compound; symmetry; system; theory; remark; result; lab value
CSiO4; I41md; +2.4% uniaxial strain along [110], other dimensions held; mBJ; -; calculated band gap 6.31 eV; -
B2 MgAg; Pm-3m; at 4 GPa; PBEsol; -; volume 16.8 Å³/atom; MgAg (Pm-3m) at ambient pressure: volume 18.16 Å³/atom (diffraction)
NiHfO3; R-3; -; AM05; doubtful; hole mass (harmonic mean over directions) 7.274 m_e; -
CuGaS₂; Fdd2; -; LAK; -; calculated band gap 1.62 eV; CuGaS2 (chalcopyrite, I-42d): band gap 2.4 eV
PbSiCSn; Pmm2; uniaxially strained by +2% along [010]; rev-vdW-DF2; -; "lattice constant a 3.131 Å; lattice constant b 3.480 Å; lattice constant c 8.435 Å; density 6.612 g/cm³; mean distance to the nearest neighbour 2.220 Å; shortest distance from Si to its first shell of neighbours 1.837 Å"; -
Ba₃ZrSn₂O₉; P4/mmm; -; PBEsol; -; calculated band gap 1.47 eV; -
Gd₂O₃; P6/mmm; -; PBEsol; -; magnetic moment 2.80 μB/atom; -
Ga₄Se₃S; P3m1; -; rSCAN; doubtful: it includes the strain energy of another functional's geometry; formation energy -0.71 eV/atom; -
K₃Mo₂O₇I; P6₃/mmc; -; PBEsol; doubtful; electron effective mass 3.94 m_e; -
Ni₄GeSi₃; P2₁/m; -; TPSS; -; density of states within about 0.4 eV of the Fermi level 0.283 states/eV per atom; -
CsLiTe₂; P6₃/mmc; -; MACE-MPA-0 (machine-learned potential); -; lowest optical phonon at the zone centre (negative if imaginary) -27.61 cm⁻¹; -
LaYAl₂O₆; I4̄2m; P = 1.5 GPa; HSE06+D3(BJ); -; calculated band gap 5.16 eV; -